DFT results

Q: What does r²SCAN+U shifted to the HSE06 gap give for Mg2MnNb2O8 (space group #15)?
A: The refractive index for 589 nm light polarised parallel to the b-axis is 2.10, the n (λ = 589 nm, E at 37° to c) is 2.12 and the n(589 nm) at 37° from the a axis is 2.18.

Q: What does r²SCAN give for Ti8PdSn2 (space group #12)?
A: The average partial charge on titanium by Bader partitioning is 0.58 e, the average partial charge on palladium by Bader partitioning is -1.66 e and the average partial charge on tin by Bader partitioning is -1.51 e.

Q: What does r²SCAN give for Li4ZrNbTe2O12 (space group #1)?
A: The main component V_zz of the EFG tensor at Zr is -5.56 ×10²¹ V/m², the zirconium electric field gradient (EFG) asymmetry parameter is 0.18, the abs(C_Q) for Zr is 23.7 MHz, the maximum zirconium nuclear quadrupole resonance (NQR) frequency is 7.05 MHz, the main component V_zz of the EFG tensor at Nb is 7.00 ×10²¹ V/m² and the niobium electric field gradient (EFG) asymmetry parameter is 0.05.

Q: What does r²SCAN give for TiTaNiPd (space group #99)?
A: The incompressibility is 190 GPa.

Task: estimate the r²SCAN + spin-orbit coupling result for SrGeP2 (space group #15).
Answer: spin splitting ΔE_VB 0.00 meV, spin-splitting parameter α of the valence band 0.00 eV Å, SOC-induced conduction-band spin splitting 0.00 meV and spin-splitting coefficient α_CB 0.00 eV Å

Q: What does r²SCAN give for Zn4Al5 (space group #139)?
A: The Zn 3d projected DOS at the Fermi level (states/eV per Zn atom) is 0.014 and the Al 3p projected DOS at the Fermi level (states/eV per Al atom) is 0.28.

Task: estimate the r²SCAN result for CaCu6In6 (space group #71).
Answer: imaginary part of the interband dielectric function at 3 eV 12 and imaginary part of the interband dielectric function at 5 eV 5.0

Q: What does r²SCAN give for ScHf2TiP4 (space group #10)?
A: The C11 is 227 GPa, the C12 is 54.9 GPa, the C13 is 81.8 GPa, the C22 is 231 GPa, the C23 is 81.2 GPa and the C33 is 210 GPa.

Task: estimate the r²SCAN result for Y13Mg2 (space group #2).
Answer: rigidity modulus 23.0 GPa, elastic modulus (E) 57.9 GPa, Poisson ratio 0.26, calculated density 4.16 g/cm^3, inverse volume compressibility 39.6 GPa and universal anisotropy index A^U 1.1

Q: What does HSE06 give for BaPbHgO2I2 (space group #8)?
A: The calculated band gap is 3.40 eV.

Q: What does r²SCAN+rVV10 give for C9H7BrCl3N3 (space group #4)?
A: The formation enthalpy is -0.02 eV/atom.

Task: estimate the r²SCAN result for Ni4PtCu4 (space group I4/mmm).
Answer: density of electronic states at ε_F 0.78 per eV per atom

Task: estimate the r²SCAN+rVV10 shifted to the HSE06 gap result for hexagonal LiAl2(OH)6Cl.
Answer: long-wavelength refractive index 1.53, high-frequency relative permittivity 2.35, refractive index at a wavelength of 589 nm 1.55, optical birefringence (λ → ∞) 0.048, birefringence Δn at 589 nm 0.048 and V_d 67

Task: estimate the r²SCAN+rVV10 result for La2InBi (space group #63).
Answer: plasma frequency ω_p 1.81 eV, Fermi velocity v_F (rms) 3.33 ×10⁵ m/s, product of resistivity and mean free path 53.6 ×10⁻¹⁶ Ω m², lowest free-carrier plasma energy 0.76 eV, maximum Drude plasma frequency 2.19 eV and ρ × λ (best axis) 38.2 ×10⁻¹⁶ Ω m²

Q: What does r²SCAN+rVV10 give for LiCeEuSe3 (space group #63)?
A: The energy above the convex hull is 60 meV/atom, the E_coh is 4.77 eV/atom and the calculated density is 5.75 g/cm^3.

Task: estimate the r²SCAN result for VMnRh2 (space group #123).
Answer: ρλ along the worst axis 8.21 ×10⁻¹⁶ Ω m² and transport spin polarisation -18 %

Task: estimate the r²SCAN+U result for CuFe2F8·2H2O (space group #15).
Answer: cell volume per atom 10.8 A^3/atom
Experiment gives it a volume of 10.84 Å³/atom (diffraction).

Task: estimate the r²SCAN result for ScCuZn3 (space group #11).
Answer: ρλ along the worst axis 17.4 ×10⁻¹⁶ Ω m²

Q: What does HSE06 give for Na2FeCl4 (space group Pbam)?
A: The calculated band gap is 4.07 eV.

Task: estimate the r²SCAN result for Mg2Ni6C (space group #225).
Answer: formation enthalpy -0.18 eV/atom

Q: What does r²SCAN give for Ca3Ni6PdB2 (space group #166)?
A: The Ca 3d projected DOS at the Fermi level (states/eV per Ca atom) is 0.13, the Ni 3d projected DOS at the Fermi level (states/eV per Ni atom) is 0.16, the Pd 4d projected DOS at the Fermi level (states/eV per Pd atom) is 0.089 and the B 2p projected DOS at the Fermi level (states/eV per B atom) is 0.18.

Task: estimate the r²SCAN result for Ta2VRu (space group #123).
Answer: average interband ε₂ between 800 and 2500 nm 45

Q: What does r²SCAN give for NbV2Sb (space group Ama2)?
A: The rigidity modulus is 83.8 GPa, the elastic modulus (E) is 215 GPa, the Poisson ratio is 0.28, the calculated density is 8.17 g/cm^3, the inverse volume compressibility is 166 GPa and the universal anisotropy index A^U is 0.37.

Task: estimate the HSE06 result for Rb4PtP2 (space group R-3m).
Answer: calculated band gap 1.02 eV

Task: estimate the r²SCAN + spin-orbit coupling result for Na2Co(AsO4)(CO3) (space group P21/m).
Answer: spin splitting ΔE_VB 0.00 meV, spin-splitting parameter α of the valence band 0.00 eV Å, SOC-induced conduction-band spin splitting 0.00 meV and spin-splitting coefficient α_CB 0.00 eV Å

Q: What does r²SCAN give for BaCaGa4 (space group #71)?
A: The volume-specific absorption cross-section σ_abs/V of a small sphere in H₂O (400–700 nm) is 15 μm²/μm³ and the volume-specific absorption cross-section σ_abs/V of a small sphere in H₂O (700–1350 nm) is 5.9 μm²/μm³.

Task: estimate the HSE06 result for Sr2CoTcO6 (space group #2).
Answer: size of the largest magnetic moment inside any cobalt atomic sphere 2.64 μ_B, size of the largest magnetic moment inside any technetium atomic sphere 0.53 μ_B and size of the largest magnetic moment inside any oxygen atomic sphere 0.10 μ_B

Task: estimate the r²SCAN+rVV10 result for K2Ag2MgCl6 (space group #166).
Answer: closest Ag–Cl contact distance 2.45 Å, closest Mg–Cl contact distance 2.48 Å and closest K–Cl contact distance 3.17 Å

Q: What does r²SCAN give for LuPd5P (space group P4/mmm)?
A: The cell volume per atom is 15.9 A^3/atom.

Q: What does r²SCAN give for AgIn2Sn (space group #123)?
A: The average QTAIM atomic volume of Ag is 20.6 Å3, the average QTAIM atomic volume of In is 23.1 Å3 and the average QTAIM atomic volume of Sn is 27.5 Å3.

Q: What does r²SCAN give for La3Cu4P4F2 (space group I4/mmm)?
A: The real part ε_1 of the complex permittivity for 633 nm light is 11 and the optical dielectric constant (imaginary part, 633 nm) is 15.

Task: estimate the r²SCAN+U result for Ba3CoSb2O9 (space group #164).
Answer: energy above the convex hull 0.0 meV/atom, calculated density 6.93 g/cm^3 and SOC-corrected formation energy -2.351 eV/atom